formula, symmetry, functional, remark, result, expt.
K2Ni(CO3)2, #166, r2SCAN+rVV10, -, calculated lowest direct bandgap 2.53 eV, -
InHf2NbO8, #3, r2SCANh, -, calculated electronic band gap 4.8 eV, -
Li4CrSe2Br3, P-3m1, r2SCAN+rVV10, -, ρ_calc 4.15 g/cm^3; formation energy ΔEcp relative to the most competing phases 7 meV per atom; cohesive energy per atom 3.49 eV/atom, -
Cs3LiSn4, Pmmn, GGA-PBE, -, average volume per atom 46 Å3/atom, -
CeFe6Pd9, #166, r²SCAN, -, ρ_calc 10.07 g/cm^3; formation energy ΔEcp relative to the most competing phases 75 meV per atom; cohesive energy per atom 4.53 eV/atom; N(EF) 0.47 per eV per atom, -
LaFeO3, #140, r2SCAN+U, -, formation energy per atom -2.8 eV/atom, LaFeO3 (Pnma): formation enthalpy = -1351 kJ/mol (compiled experimental thermochemistry)
TmMn4Ge2, #65, r²SCAN, 4f moments left out, largest local moment 3.72 Bohr magnetons; saturation magnetic polarisation Js 0.00 T; magnitude of the spin polarisation P at the Fermi energy 0.0 %, -
Ac2ZnZrO6, #148, HSE, -, calculated electronic band gap 5.8 eV, -
MgInAlTe4, I-4, HSEsol, -, formation energy per atom -0.6 eV/atom, -
ordered Cs0.5Rb0.5Cl, #225, r2SCAN+rVV10, -, average volume per atom 32 Å3/atom, -
RbWF7, R3, GGA-PBE, -, ρ_calc 4.28 g/cm^3; formation energy ΔEcp relative to the most competing phases -84 meV per atom; cohesive energy per atom 4.71 eV/atom, -
RbLu2TaO6, #8, r2SCAN+rVV10, -, average volume per atom 13 Å3/atom, -